Simulation summary

Q: What does PBEsol give for Mn3Ga (Pm-3m)?
A: The DOS within ~0.2 eV of EF is 1.389 states/eV per atom, the mean magnitude of the group velocity on the Fermi surface is 2.037 10⁵ m/s, the spin polarization near the Fermi level is 49.90 % and the largest local spin magnetic moment μ_spin is 1.437 Bohr magnetons.
Measurements on Mn3Ga (I4/mmm) find an ordered moment of 2 μB (powder, for Mn, neutron diffraction).

Q: What does TPSS give for La4O3 (I4/mmm) (+0.5% biaxial strain in the (001) plane)?
A: The DOS within ~0.2 eV of EF is 0.696 states/eV per atom.

Task: estimate the WC result for Sc4C2SbAs (P-6m2) (+1% biaxial strain in the (11-20) plane).
Answer: DOS within ~0.2 eV of EF 0.306 states/eV per atom

Task: estimate the PBEsol result for AmI3 (P63/m) (remark: doubtful).
Answer: DOS within ~0.2 eV of EF 1.502 states/eV per atom and spin polarization near the Fermi level 99.46 %

Task: estimate the LAK result for 211 MAX phase vanadium aluminium carbide (+2.25% biaxial strain in the (10-10) plane).
Answer: DOS within ~0.2 eV of EF 0.548 states/eV per atom

Task: estimate the rMS-RPBEl result for TaAg8 (I4/mmm) (at 2 GPa).
Answer: DOS within ~0.2 eV of EF 0.390 states/eV per atom

Q: What does r²SCAN give for MnAgIn2Te4 (I-42m)?
A: The DOS within ~0.2 eV of EF is 0.344 states/eV per atom, the spin polarization near the Fermi level is -69.60 % and the largest local spin magnetic moment μ_spin is 4.119 Bohr magnetons.

Task: estimate the PBEsol result for A15 trivanadium silicide (Pm-3n) (-1.5% uniaxial strain along [111]).
Answer: DOS within ~0.2 eV of EF 1.475 states/eV per atom, E_strain 1.542 meV atom⁻¹ and uniaxial tensile stress (negative in compression) -2.880 GPa

Q: What does r2SCAN-L give for CoCu (Pmma) (at 20 GPa)?
A: The DOS within ~0.2 eV of EF is 0.800 states/eV per atom, the mean magnitude of the group velocity on the Fermi surface is 2.983 10⁵ m/s, the spin polarization near the Fermi level is -61.79 % and the largest local spin magnetic moment μ_spin is 1.619 Bohr magnetons.

Task: estimate the r²SCAN result for PtSn4 (Ccce) (-0.5% uniaxial strain along [100]).
Answer: DOS within ~0.2 eV of EF 0.288 states/eV per atom, E_strain 0.225 meV atom⁻¹ and uniaxial tensile stress (negative in compression) -0.590 GPa

Q: What does PBEsol give for Ti2ZnGa3 (Cmmm) (-1.5% uniaxial strain along [100])?
A: The DOS within ~0.2 eV of EF is 0.442 states/eV per atom, the E_strain is 1.849 meV atom⁻¹ and the uniaxial tensile stress (negative in compression) is -2.587 GPa.

Task: estimate the HSE06+D3(BJ) result for GaAlNBi (Pmn21) (+1.2% biaxial strain in the (010) plane).
Answer: DOS within ~0.2 eV of EF 0.259 states/eV per atom